Calculated properties

PBEsol gives tetragonal Y2Si3N4O3 [P-421m] a volume of 11.7 A^3/atom. PET-OMAD-S (machine-learned potential) predicts that orthorhombic RuCuAl2 [Cmme] has a volume of 13.1 A^3/atom. WC predicts that monoclinic InGaPAs [Cm] has a volume of 24.6 A^3/atom. PET-MAD-S 1.6 (machine-learned potential) predicts that NbTiN2 [P3m1] has a volume of 12.5 A^3/atom. PBEsol predicts that Pb2CGe [R3m] has a volume of 25.5 A^3/atom. PBE predicts that hexagonal SrPtAs [P63/mmc] has a volume of 24.2 A^3/atom. PBEsol gives CuPt-ordered In2AsSb a volume of 31.4 A^3/atom. PBEsol gives orthorhombic PdSeS [Pca21] a volume of 19.7 A^3/atom. PBEsol predicts that Pd3IrCo6 [Pm] has a volume of 12.3 A^3/atom. MACE-MPA-0+D3(BJ) (machine-learned potential) predicts that Li2TaNbO6 [R3] has a volume of 10.7 A^3/atom. PBE gives tetragonal dibarium titanate (Ba2TiO4) [I4/mmm] a volume of 15.7 A^3/atom. Measurements on Ba2TiO4 (P21/c) find a volume of 17.65 Å³/atom (diffraction). revPBE predicts that rhombohedral lanthanum gallium oxide has a volume of 12.5 A^3/atom. Experimentally, it has a volume of 11.91 Å³/atom (diffraction). rigid-ion Morse (force field) predicts that triclinic Li4SiGe3O10 [P1] has a volume of 12.8 A^3/atom. MACE-MPA-0 (machine-learned potential) predicts that rhombohedral Al2InGaO6 [R3] has a volume of 10.0 A^3/atom. PBEsol predicts that TiTa2NbC4 [P-1] has a volume of 10.7 A^3/atom. PBEsol predicts that HfTiGeSi3 [C2] has a volume of 15.2 A^3/atom.